PBE predicts that Ni₆Sn₄C (No. 194) has a net magnetic moment of 0.0 μB/atom.
optB88-vdW predicts that ZrTiCl6 (P-31m) has a net magnetic moment of 0.1 μB/atom.
PBEsol gives Mn6Cu2CO (P4/mmm) a net magnetic moment of 1.8 μB/atom.
r2SCAN predicts that Sr₂VAl₃O₈ (No. 4) has a net magnetic moment of 0.1 μB/atom.
HSEsol gives MgFeO3 (R-3) a net magnetic moment of 0.4 μB/atom.
PBE+D3(BJ) predicts that VPtS₄ (No. 10) has a net magnetic moment of 0.2 μB/atom.
vdW-DF2 gives PtNiCu (No. 156) a net magnetic moment of 0.2 μB/atom.
r2SCAN gives CoFe₂Ni (No. 156) (in the CoPd₂Ni lattice) a net magnetic moment of 2.1 μB/atom.
PBE gives Co4AgCu3 (I4/mmm) (+1.6% uniaxial strain along [001]) a net magnetic moment of 0.9 μB/atom.
PBE gives MnCoNi6 (P4/mmm) (+1.5% uniaxial strain along [001]) a net magnetic moment of 1.1 μB/atom.
PBEsol predicts that Co₃ISn₂N (No. 160) has a net magnetic moment of 0.1 μB/atom.
MS2 gives HfZr₂VN₄ (No. 25) (remark: doubtful: the run may have ended in a false, metastable or unconverged electronic or spin state) a net magnetic moment of 0.0 μB/atom.
PBE predicts that CaFeH₃ (No. 221) has a net magnetic moment of 0.2 μB/atom.
PBE gives ordered MnSe₀.₇₅Te₀.₂₅ (No. 25) ([100] axis strained uniaxially by -2.4%) a net magnetic moment of 0.0 μB/atom.
PBE gives K₂RuCl₃Br₃ (No. 160) (ε_biax = +1% in the (0001) plane) a net magnetic moment of 0.2 μB/atom.
PBEsol gives SrCaRu2O6 (I-42m) (-1.5% uniaxial strain along [110]) a net magnetic moment of 0.3 μB/atom.
LDA predicts that BaGd (No. 221) has a net magnetic moment of 3.7 μB/atom.
LDA gives VOF (Pnma) a net magnetic moment of 0.7 μB/atom.
optB86b-vdW gives FePt₂Ni (No. 123) (+1.5% shear deformation between [100] and [001]) a net magnetic moment of 1.2 μB/atom.
PBEsol predicts that Ba2SbVO6 (Pm) (remark: doubtful: the k-mesh, or the interpolation on it, may be too coarse) has a net magnetic moment of 0.1 μB/atom.
PBE+U gives FeZrO₃ (No. 161) a net magnetic moment of 0.0 μB/atom.
PBE predicts that Nb₂CoCu (No. 123) has a net magnetic moment of 0.4 μB/atom.
PBE gives FeCuZn₄ (No. 191) a net magnetic moment of 0.4 μB/atom.
PBE gives hcp cobalt metal a net magnetic moment of 1.6 μB/atom. When it is measured, the saturation moment per atom is 1.7 μB (bulk).
PBE gives SnNiPF (No. 123) a net magnetic moment of 0.2 μB/atom.
LDA+U gives MnGeO₄ (No. 65) (remark: not the ground state) a net magnetic moment of 0.5 μB/atom.
PBEsol gives WReSe₃Te (No. 156) a net magnetic moment of 0.1 μB/atom.
r2SCAN+rVV10 predicts that NiAs-type manganese monoantimonide has a net magnetic moment of 1.8 μB/atom. Experimentally, MnSb (P63/mmc) has a saturation moment per atom of 1.75 μB.
WC gives TiYAl₂O₆ (No. 164) a net magnetic moment of 0.1 μB/atom.
RPBE gives Ce₂Co₂AlAs (No. 99) a net magnetic moment of 0.4 μB/atom.
HSE06 gives Mg₁₄CuCoO₁₆ (No. 123) a net magnetic moment of 0.1 μB/atom.
MS2 predicts that CaVS3 (P4mm) has a net magnetic moment of 0.2 μB/atom.